DFT results

Formula  Space group  System  Theory  Remark  Result  lab value
AlCaPt3Zn  #10  -  HSE06  -  density of electronic states g(E) within roughly 0.2 eV on either side of the Fermi level 0.307 states/eV per atom; Hill-averaged shear modulus G_H 53.50 GPa; VRH Young's modulus 141.3 GPa; Voigt-Reuss-Hill Poisson ratio ν_VRH 0.320; longitudinal wave velocity of the polycrystalline aggregate 4.247 km s⁻¹; S-wave velocity of the polycrystalline material 2.183 km s⁻¹  -
zinc indium selenide  #111  -  HSE06  -  calculated bandgap 1.82 eV  ZnIn2Se4 (phase not stated): band gap = 1.82 eV (single crystal, photoelectric measurements)
Ag3F7Sn  #8  -  PBEsol  -  ΔE_f -1.60 eV atom⁻¹  -
FeC2N2S2  P-1  -  r2SCAN+rVV10  doubtful: the cell isn't fully relaxed  mean atomic volume 16.0 Å^3/atom  FeC2N2S2 (C2/m): volume = 16.92 Å³/atom (10 K, diffraction)
InGa5Sb3As3  P3m1  -  r2SCAN  -  ΔE_f -0.29 eV atom⁻¹  -
CdGa2Zr  #123  -  PBEsol  -  calculated bandgap 0.00 eV  -
GaIn2Zr  #139  at p = 1 GPa  r2SCAN  -  mean atomic volume 20.4 Å^3/atom  -
MgO8P2Pb  #12  at the lattice parameters of MgSnP2O8  r2SCAN  -  calculated bandgap 1.79 eV  -
BaKO6Ti2  #225  -  PBEsol  -  ΔE_f -2.78 eV atom⁻¹  -
ordered Pt2Ge0.5Si0.5  #123  -  r2SCAN  -  density of electronic states g(E) within roughly 0.2 eV on either side of the Fermi level 0.254 states/eV per atom; Drude plasma energy ħω_p averaged over directions 7.159 eV; intraband plasma frequency ω_p (E ∥ ab) 5.936 eV; ħω_p,c 9.125 eV; product of resistivity and electron mean free path, averaged over directions 11.49 10⁻¹⁶ Ω m²; basal-plane ρλ 17.78 10⁻¹⁶ Ω m²  -
AgMgPdPt  #47  -  vdW-DF2  without LO-TO splitting  highest-frequency Γ mode without LO–TO splitting 197 cm-1  -
AgHfZr  #129  -  MS2  -  density of electronic states g(E) within roughly 0.2 eV on either side of the Fermi level 0.955 states/eV per atom  -
ordered Mg0.5Zn0.5Se  #115  +0.75% (001) biaxial strain  PET-OMat-S (machine-learned potential)  -  mean atomic volume 25.4 Å^3/atom  -
ordered Mg0.4Cd0.2Zn0.4O  #160  -  MACE-MPA-0 (machine-learned potential)  -  lowest ω_opt(Γ) (< 0 if imaginary) 47.65 cm-1  -
ordered TaNi2Al1.5Ga1.5  #139  -  r2SCAN+rVV10  -  ΔE_f -0.44 eV atom⁻¹  -
Ag5Sr  #216  -  r2SCAN+SOC  -  density of electronic states g(E) within roughly 0.4 eV on either side of the Fermi level 0.427 states/eV per atom  -
CaTaO3  Imma  -  HSEsol  -  mean atomic volume 12.0 Å^3/atom  -
Zr2WS6  C2/m  -  optB88-vdW  -  density of electronic states g(E) within roughly 0.2 eV on either side of the Fermi level 0.571 states/eV per atom  -
Cu2In2MgS5  #8  -  r2SCAN  -  lowest ω_opt(Γ) (< 0 if imaginary) 47.51 cm-1  -
KVBr6  F-43m  -  LDA  -  B_0 20 GPa  -
CdLi2SnTe4  #82  -  PBEsol  -  hole effective mass (harmonic mean over directions) 0.333 m_0; Hill-averaged shear modulus G_H 9.43 GPa; VRH Young's modulus 25.18 GPa; C11 32.10 GPa; C12 19.98 GPa; C13 22.50 GPa  -
N4TaTiV2  #25  -  HSE12s  -  calculated bandgap 0.00 eV  -
2H-tantalum(IV) sulfide  -  -  rev-vdW-DF2  without LO-TO splitting  highest-frequency Γ mode without LO–TO splitting 400 cm-1  highest zone-centre phonon = 404 cm⁻¹ (2H, single crystal, 300 K, Raman spectroscopy)
CdO6SnTe  #149  -  DD-RSH-CAM  -  calculated E_g^dir 5.355 eV  -
BiCuOPd  #129  -  MACE-MPA-0 (machine-learned potential)  -  B_0 59 GPa  -
ordered La2Se2.5S0.5  #6  -  AM05  doubtful: it includes the strain energy of another functional's geometry  ΔE_f -1.97 eV atom⁻¹  -
Co2Cu3Pt  #187  -  r2SCAN  -  ΔE_f 0.07 eV atom⁻¹  -
C2HfZr2  #166  -  HSE06  doubtful: it includes the strain energy of another functional's geometry  ΔE_f -0.88 eV atom⁻¹  -
Ca3SeTe2  #164  -  PBEsol  -  C13 29.96 GPa; C33 72.07 GPa; C44 35.74 GPa; Voigt-Reuss-Hill Poisson ratio ν_VRH 0.236; longitudinal wave velocity of the polycrystalline aggregate 4.340 km s⁻¹; S-wave velocity of the polycrystalline material 2.550 km s⁻¹  -
CCaFO3Rb  #187  -  LDA  -  electron effective mass m* 0.55 m_0  -
Mo4TaW3  #47  -  HSE06  -  lowest ω_opt(Γ) (< 0 if imaginary) 103.6 cm-1  -
GaIO6Ra  #149  -  PET-MAD-S 1.6 (machine-learned potential)  -  C44 45.44 GPa; Voigt-Reuss-Hill Poisson ratio ν_VRH 0.285; longitudinal wave velocity of the polycrystalline aggregate 4.940 km s⁻¹; S-wave velocity of the polycrystalline material 2.709 km s⁻¹; Debye temperature derived from elastic moduli 361.5 K  -